First-principles data

| Crystal | Symmetry | System | Functional | Remark | Result | experiment |
|---|---|---|---|---|---|---|
| orthorhombic PdP₂S₆ | Pmna, no. 53 | - | hybrid DFT (HSE06) | - | reciprocal of the direction-averaged inverse hole effective mass 0.903 mₑ | - |
| rhombohedral ScYCS | R3m, no. 160 | - | DFT-PBEsol | - | lowest optical-branch frequency at the BZ center (negative for an imaginary mode) 171.1 cm-1 | - |
| cubic RuMn₃ | Pm3̄m, no. 221 | - | DFT (LDA) | doubtful | average volume per atom 10.9 Å³ per atom | - |
| orthorhombic ZrBa₆Se₅O₃ | Fmm2, no. 42 | - | DFT (r2SCAN) | - | ΔH_f -2.45 eV per atom | - |
| monoclinic Pb₂Cd₂P₃Sb | C2, no. 5 | - | PET-OMat-S (machine-learned potential) | - | ΔH_f 0.10 eV per atom | - |
| monoclinic PbFBr | P2₁/m, no. 11 | - | r²SCAN+rVV10 | - | average volume per atom 26.5 Å³ per atom | PbFBr (P4/nmm): volume = 22.10 Å³/atom (diffraction) |
| tetragonal Cu₂SrO₂ | I4₁/amd, no. 141 | -2% axial strain in the [001] direction | TM | - | E_strained − E_unstrained 2.861 meV/atom; σ (uniaxial, tension positive) -3.192 GPa | - |
| trigonal Cu₂CaBaP₂ | P3̄m1, no. 164 | - | PET-MAD-S 1.6 (machine-learned potential) | - | G_H 46.97 GPa; VRH Young's modulus 114.5 GPa; C11 146.5 GPa; C12 32.19 GPa; C13 38.33 GPa; C33 106.5 GPa | - |